Computed values

AlBN$_2$ (P3m1, trigonal), Si substituting for B (site 1 of 4), x_Si = 25% / DFT-LDA (remark: doubtful) / cell spin magnetic moment 0.388 Bohr magnetons / largest atomic spin magnetic moment 0.315 Bohr magnetons
(110)-oriented titanium surface (Fm$\bar{3}$m, cubic), film thickness 7.2 Å / DFT (PBE) / computed energy band gap 0.00 eV [measured: bulk Ti (hexagonal): band gap = 0 eV (a metal, no gap)]
In2Ga4P3As3 (Cm) / revPBE (remark: doubtful: it includes the strain energy of another functional's geometry) / formation energy -0.29 eV/atom
Ni3In2Bi2 (C2/m), (001) surface, 15.7 Å film / DFT (PBE) / mean nearest-neighbour (NN) spacing 2.627 angstrom / separation of the film's two opposite outermost atomic planes 13.47 angstrom / minimum nearest-neighbour distance 2.603 angstrom
cobalt antimony sulfide (P2$_1$3, cubic), neutral Sb-site vacancy, 24-atom simulation cell / r2SCAN meta-GGA / cell spin magnetic moment 3 Bohr magnetons / largest atomic spin magnetic moment 0.867 Bohr magnetons
(001)-oriented SnGeO$_4$ surface (P2$_1$/c, monoclinic), film thickness 7.4 Å / HSE06@PBE / CBM depth below vacuum 6.36 eV
MgZn$_3$O$_4$ (Pm, monoclinic), N substituting for O (site 3 of 4), x_N = 25% / r2SCAN meta-GGA / computed maximum gap around the Fermi energy 1.498 eV / computed energy separation between the highest filled and lowest empty states 0.000 eV [measured: Mg0.25Zn0.75O (alloy, wurtzite, P63mc): band gap = 3.8 eV (film, 300 K, optical absorption)]
AuGaGeSe$_4$ (I$\bar{4}$, tetragonal), neutral Se-site vacancy, 35-atom simulation cell / DFT (PBE) / mean outward relaxation of the nearest neighbours around the defect 0.428 angstrom / greatest distance moved by any host atom 1.179 angstrom